Computed values

compound, symmetry, case, functional, remark, result, observed
HoNi2GeSi, "P4/nmm, tetragonal", -, GGA-PBE, -, ΔEf -0.77 eV/atom, -
ordered AlTa0.5Nb0.5O4, "Pnc2, orthorhombic", -, GGA-PBE, doubtful: it includes the strain energy of another functional's geometry, ΔEf -2.83 eV/atom, -
Sr2RuTaO6, "P4/mmm, tetragonal", -, GGA-PBE, doubtful, spin polarisation near the Fermi level -44.98 %, -
Ga6As3PSb2, P1, -, GGA-PBEsol, -, volume 24.0 Å³/atom, -
Sc4Mn7Al, "P-3m1, trigonal", -1% uniaxial strain parallel to [11-20], SCAN, -, density of states N(E) averaged over approximately EF ± 0.4 eV 1.024 states/eV per atom, -
ZrSe2, "P2_1/c, monoclinic", -, GLLB-SC, -, theoretical band gap Eg 0.84 eV, "ZrSe2 (1T, P-3m1): band gap 1.1 eV"
YAl3N4, "P3m1, trigonal", fixed ScAl3N4 cell, GGA-PBEsol, -, harmonic mean of the directional hole effective masses 0.725 m0, -
SnSSe, "P6_3mc, hexagonal", fixed MoSSe cell, r2SCAN+rVV10, -, theoretical band gap Eg 0.00 eV, "SnSSe (alloy, P-3m1): band gap 1.59 eV (nanostructure, diffuse reflectance)"
NaNbS2, "P6_3/mmc, hexagonal", biaxially strained by -1.2% in the (10-10) plane, GGA-PBE, -, volume 17.7 Å³/atom, unstrained NaNbS2 (P63/mmc): volume 17.81 Å³/atom (diffraction)
Ge2CO6, "C222, orthorhombic", -, r2SCAN+D3(BJ), doubtful, harmonic mean of the directional hole effective masses 3.342 m0, -
ordered Hf0.5Zr1.5NbN3, "P3m1, trigonal", biaxially strained by -0.5% in the (0001) plane, PET-OMat-S (machine-learned potential), -, volume 11.6 Å³/atom, -
ordered In0.25Ga0.75Se, "Cm, monoclinic", +0.75% uniaxial strain parallel to [100], PBE+D3(BJ), -, theoretical band gap Eg 0.64 eV, -